ordered Mg$_{0.2}$Zn$_{0.8}$S (I-4), (100)-oriented surface, 8.6 Å thick film; r2SCAN+rVV10; ionization energy 6.26 eV
Li$_2$SnN$_2$ (P-3m1), (10-11)-oriented surface, 7.6 Å thick film; DFT-PBEsol; ionization energy 3.93 eV
ordered Si$_{0.5}$Ge$_{0.5}$O$_2$ (P2$_1$), (100)-oriented surface, 4.4 Å thick film; DFT-PBEsol; ionization energy 8.38 eV
Sb2Se3 (Pnma), sheet, 1 layer; PBE+rVV10L; ionization energy 5.19 eV; vs measured: Sb2Se3 (orthorhombic, Pbnm setting, Pnma): ionisation energy 5.13 eV ((100) face, XPS valence band edge and secondary electron cut-off)
ordered Sn$_{0.5}$Si$_{0.5}$O$_2$ (Cmmm), (010)-oriented surface, 9.8 Å thick film; DFT (r2SCAN); ionization energy 7.26 eV
3C-SiC (F-43m), (110) surface, 9.2 Å film, hydrogen-capped; DFT (r2SCAN); ionization energy 5.31 eV
InGa2Al2As5 (Cm), (010) surface, 4.1 Å film; DFT-PBE; ionization energy 5.37 eV
ordered Ga$_{0.5}$Al$_{0.5}$P$_{0.25}$As$_{0.75}$ (R3m), (11-20)-oriented surface, 3.9 Å thick film; DFT (LDA); ionization energy 5.70 eV
Bi$_2$Te$_3$ (R-3m), 2D form, 2 layers thick; DFT (LDA); ionization energy 5.23 eV; vs measured: Bi2Te3 (R-3m): ionisation energy 5.3 eV (photoemission threshold)
Bi₂SSeTe (R3m), nanosheet, 3-layer; PBE+D3(BJ) (remark: doubtful); ionization energy 5.78 eV
SnHgS$_2$ (R3m), 2D form, 1-layer; HSEsol (remark: doubtful); ionization energy 6.36 eV
rhombohedral LaGaO3 (R-3c), (11-20) surface, 11.1 Å film; DFT-PBEsol; ionization energy 6.28 eV
Ba$_3$In$_2$O$_6$ (I4/mmm), (101)-oriented surface, 12.3 Å thick film; rSCAN; ionization energy 4.66 eV
orthorhombic ZnSiN2 (Pna21), (100) surface, 7.9 Å film; hybrid DFT (HSE06); ionization energy 6.36 eV
KMgAs (P6$_3$mc), (11-20)-oriented surface, 8.9 Å thick film; HSE06@PBE; ionization energy 3.09 eV
KAg$_2$AsO$_4$ (I-42m), (100)-oriented surface, 8.8 Å thick film; revPBE+D3(BJ); ionization energy 5.20 eV